HSE06 predicts that ScAl3N4 (R3m) (on the lattice of GaAl3N4) has a computed min. direct gap of 4.495 eV.
vdW-DF predicts that Zr2CuAu3 (P4mm) (remark: doubtful: it includes the strain energy of another functional's geometry) has an E_f of -0.43 eV/atom.
As measured, Sn (Fd-3m) at ambient pressure has a band gap of 0 eV (at an unstated temperature). r²SCAN predicts that bcc Sn (Im-3m) (at 4.5 GPa) has a computed bandgap energy of 0.00 eV.
As measured, C15H7Cl2N4O2 (P21/c) at ambient pressure has a volume of 11.85 Å³/atom (293 K, diffraction). rVV10 predicts that C15H7Cl2N4O2 (P2_1/c) (at 2 GPa) has a mean atomic volume of 10.4 Å3/atom.
r²SCAN predicts that delta-WN (P-6m2) (+3% uniaxial strain along [0001]) has a mean lateral strain ε_lat of -0.912 %.
PBEsol gives Ba2NiPtRu2Ge4 (P-4m2) (+2.25% biaxial strain in the (001) plane, other dimensions held) a D(E) averaged from about 0.2 eV below to about 0.2 eV above E_F of 0.454 states/eV per atom and a half-trace of the in-plane stress tensor (compression negative) of 4.214 GPa.
PBEsol gives Fe2Sb3 (R-3c) a G_Hill of 44.94 GPa, an E_VRH of 119.6 GPa, an elastic tensor component C11 of 152.5 GPa, an elastic tensor component C12 of 109.4 GPa, an elastic tensor component C13 of 93.55 GPa and an elastic tensor component C33 of 164.5 GPa.
HSE06 predicts that Ni2CuAl5 (Imm2) has an E_f of -0.27 eV/atom.